{"formula": "hexagonal ZrReS2Te2", "sg": "#187", "case": "under 1.5 GPa pressure", "xc": "r2SCAN+D3(BJ)", "volume [A^3/atom]": 22.0}
{"formula": "cubic SnTiO4", "sg": "#216", "xc": "AM05", "volume [A^3/atom]": 26.7}
{"formula": "InCu3O2", "sg": "R-3m", "case": "+2.4% biaxial strain in the (0001) plane", "xc": "DFT (PBEsol)", "volume [A^3/atom]": 15.6}
{"formula": "TiNb2TaC4", "sg": "P2/m", "case": "+0.8% biaxial strain in the (010) plane", "xc": "DFT (PBE)", "volume [A^3/atom]": 11.1}
{"formula": "monoclinic CoPdSi2", "sg": "#4", "case": "+1% (001) biaxial strain", "xc": "DFT (PBEsol)", "volume [A^3/atom]": 12.3}
{"formula": "cubic potassium germanium triiodide", "xc": "DFT (r2SCAN)", "volume [A^3/atom]": 40.5}
{"formula": "rhombohedral Ir3PdFe3", "sg": "#146", "xc": "DFT (PBEsol)", "volume [A^3/atom]": 13.1}
{"formula": "trigonal LaBiAl2O6", "sg": "#164", "xc": "MACE-MPA-0 (machine-learned potential)", "volume [A^3/atom]": 13.4}
{"formula": "trigonal Ru3Co2Ni", "sg": "#164", "xc": "PET-OMat-S (machine-learned potential)", "volume [A^3/atom]": 12.4}
{"formula": "tetragonal ordered Sr0.5Ba0.5TiO3", "sg": "#123", "case": "+1% (001) biaxial strain", "xc": "rigid-ion Morse (force field)", "volume [A^3/atom]": 12.6}
{"formula": "cubic GeSnO3", "sg": "#221", "xc": "rSCAN", "volume [A^3/atom]": 12.9}
{"formula": "tetragonal La2MnVO6", "sg": "#123", "xc": "MACE-MPA-0 (machine-learned potential)", "volume [A^3/atom]": 12.4}
{"formula": "trigonal Ga3B3N4P2", "sg": "#156", "case": "under 6 GPa pressure", "xc": "r2SCAN+rVV10", "volume [A^3/atom]": 10.8}
{"formula": "rhombohedral ordered Zr0.8Hf0.2N", "sg": "#166", "xc": "SevenNet-l3i5 (machine-learned potential)", "volume [A^3/atom]": 12.2}
{"formula": "L12 Pt3Ag", "xc": "DFT (r2SCAN)", "volume [A^3/atom]": 15.6, "lab value": "volume = 14.83 Å³/atom (diffraction)"}
{"formula": "rhombohedral Hf2W3N5", "sg": "#166", "xc": "PET-OMAD-S (machine-learned potential)", "volume [A^3/atom]": 10.5}